- trigonal Ti2V3S4Se6 (P3m1), using the Ti2Sn3S4Se6 cell parameters: LDA density of states within about 0.4 eV of the Fermi energy 0.841 states/eV per atom, spin polarization P close to the Fermi level 56.99 %, maximum site-projected spin moment 1.260 Bohr magnetons
- monoclinic Mg2ZrIn (C2/m): HSE06 density of states within about 0.4 eV of the Fermi energy 0.379 states/eV per atom
- orthorhombic Hf3Nb3Pd2 (Immm): LDA density of states within about 0.4 eV of the Fermi energy 0.907 states/eV per atom
- NiAs-type AlP (P63/mmc): r2SCAN density of states within about 0.4 eV of the Fermi energy 0.150 states/eV per atom
- orthorhombic WPt2Co (Cmmm): r2SCAN density of states within about 0.4 eV of the Fermi energy 0.619 states/eV per atom, spin polarization P close to the Fermi level -37.73 %, highest Γ-point phonon frequency of the simulation cell 232.4 1/cm, maximum site-projected spin moment 2.208 Bohr magnetons
- Fe3Ni2 (I4/mmm): HSE06 density of states within about 0.4 eV of the Fermi energy 0.514 states/eV per atom, spin polarization P close to the Fermi level -59.40 %, maximum site-projected spin moment 3.226 Bohr magnetons; vs observed: Fe0.6Ni0.4 (alloy, Fm-3m): ordered moment 2.44 μB (polycrystal, for Fe, 298 K, disordered, neutron scattering)
- Y3Zr3Sb2As4 (P-1): vdW-DF3-opt1 density of states within about 0.4 eV of the Fermi energy 0.438 states/eV per atom
- orthorhombic Ag2CuSnS4 (Fmm2): PBEsol density of states within about 0.4 eV of the Fermi energy 0.484 states/eV per atom, Hill shear modulus 17.63 GPa, VRH Young's modulus 48.87 GPa, highest Γ-point phonon frequency of the simulation cell 318.2 1/cm, Poisson's ratio (Hill) 0.386, isotropic aggregate VP 4.314 km/s
- Ti10CdIn (C2/m), -3% uniaxial strain along [100], other dimensions held: optPBE-vdW density of states within about 0.4 eV of the Fermi energy 1.359 states/eV per atom, strain energy Es 7.781 meV atom⁻¹, σ (uniaxial, tension positive) -4.040 GPa
- orthorhombic Nb5Si (Cmmm): HISS density of states within about 0.4 eV of the Fermi energy 0.544 states/eV per atom
- tetragonal TiCo2Sn (I4/mmm): r2SCAN density of states within about 0.4 eV of the Fermi energy 0.249 states/eV per atom, spin polarization P close to the Fermi level 73.57 %, highest Γ-point phonon frequency of the simulation cell 271.2 1/cm, maximum site-projected spin moment 1.242 Bohr magnetons; vs observed: TiCo2Sn (Fm-3m): ordered moment 1.03 μB (for Co, Moment per Co)
- orthorhombic TaNbRh2In (Cmcm): HSE06 density of states within about 0.4 eV of the Fermi energy 0.443 states/eV per atom, Hill shear modulus 60.06 GPa, VRH Young's modulus 162.0 GPa, highest Γ-point phonon frequency of the simulation cell 264.8 1/cm, formation energy referenced to the I4/mmm phases of Ta2Rh2In and Nb2Rh2In -1.166 meV atom⁻¹, Poisson's ratio (Hill) 0.349
- orthorhombic NbW2Mo9 (Immm), biaxial ε∥ = -1.5%, (010) plane: HISS density of states within about 0.4 eV of the Fermi energy 0.380 states/eV per atom, strain energy Es 11.94 meV atom⁻¹, avg. in-plane stress (+ = tension) -8.480 GPa
- CaTaO3 (Imma): GAM density of states within about 0.4 eV of the Fermi energy 0.364 states/eV per atom
- cubic Pd2ZnAl (Fm-3m): LDA density of states within about 0.4 eV of the Fermi energy 0.379 states/eV per atom
- tetragonal ordered W0.5Mo0.5Ge2 (P4/mmm): rMS-RPBEl density of states within about 0.4 eV of the Fermi energy 0.246 states/eV per atom
- tetragonal Au2AgCd (P4/mmm): TM density of states within about 0.4 eV of the Fermi energy 0.286 states/eV per atom
- CrB-type YCo: r2SCAN density of states within about 0.4 eV of the Fermi energy 0.549 states/eV per atom, spin polarization P close to the Fermi level 1.79 %, highest Γ-point phonon frequency of the simulation cell 350.1 1/cm, maximum site-projected spin moment 1.246 Bohr magnetons
- monoclinic La3P2Se (C2/m): PBEsol density of states within about 0.4 eV of the Fermi energy 0.306 states/eV per atom, highest Γ-point phonon frequency of the simulation cell 269.6 1/cm
- tetragonal Ca10CuAg (I4/mmm), biaxial ε∥ = -2.4%, (110) plane: HISS density of states within about 0.4 eV of the Fermi energy 0.760 states/eV per atom, strain energy Es 6.236 meV atom⁻¹, avg. in-plane stress (+ = tension) -1.106 GPa
- HfZr3Ge4 (Cm): PBEsol density of states within about 0.4 eV of the Fermi energy 0.365 states/eV per atom, highest Γ-point phonon frequency of the simulation cell 267.4 1/cm, formation energy referenced to the Cmcm phases of ZrGe and HfGe 0.167 meV atom⁻¹
- orthorhombic SrCo2Ge2 (Fmmm): optB86b-vdW density of states within about 0.4 eV of the Fermi energy 0.590 states/eV per atom
- hexagonal MoNb2N3 (P6_3/mmc): vdW-DF3-opt2 density of states within about 0.4 eV of the Fermi energy 0.386 states/eV per atom
- triclinic W2Al2S5O3 (P1): AM05 density of states within about 0.4 eV of the Fermi energy 0.318 states/eV per atom, formation energy referenced to the P21/c phases of WAlO4 and WAlS4 103.8 meV atom⁻¹
- triclinic ZrSnSe4 (P-1): revTPSS density of states within about 0.4 eV of the Fermi energy 0.274 states/eV per atom
- trigonal NbTi5C6 (P-3m1), under uniaxial strain of +1.5% in the [0001] direction: PBEsol density of states within about 0.4 eV of the Fermi energy 0.225 states/eV per atom, strain energy Es 3.119 meV atom⁻¹, σ (uniaxial, tension positive) 6.684 GPa
- tetragonal BaSrLaCa3 (I4/mmm): HSE06 density of states within about 0.4 eV of the Fermi energy 1.240 states/eV per atom, Hill shear modulus 9.04 GPa, VRH Young's modulus 22.66 GPa, highest Γ-point phonon frequency of the simulation cell 149.0 1/cm, formation energy referenced to the P4/mmm phases of BaSr2Ca3 and BaLa2Ca3 26.70 meV atom⁻¹, Poisson's ratio (Hill) 0.253
- tetragonal Sc4ZrZn (P4/mmm): PBEsol density of states within about 0.4 eV of the Fermi energy 1.303 states/eV per atom
- tetragonal Y2CuIr (P4/mmm): PBEsol density of states within about 0.4 eV of the Fermi energy 0.606 states/eV per atom, Hill shear modulus 42.82 GPa, VRH Young's modulus 113.7 GPa, highest Γ-point phonon frequency of the simulation cell 194.8 1/cm, formation energy referenced to the Pm-3m phases of YIr and YCu -39.36 meV atom⁻¹, Poisson's ratio (Hill) 0.328
- trigonal Ti2Mo2S5Se3 (P3m1), +1.12% shear deformation between [11-20] and [1-100]: LDA density of states within about 0.4 eV of the Fermi energy 0.294 states/eV per atom, strain energy Es 0.420 meV atom⁻¹, tangential stress 0.630 GPa
- trigonal Zr4V2CN5 (P3m1): HSE06 density of states within about 0.4 eV of the Fermi energy 0.328 states/eV per atom
- tetragonal Mg2Au2AlGa (P-4m2): SCAN density of states within about 0.4 eV of the Fermi energy 0.370 states/eV per atom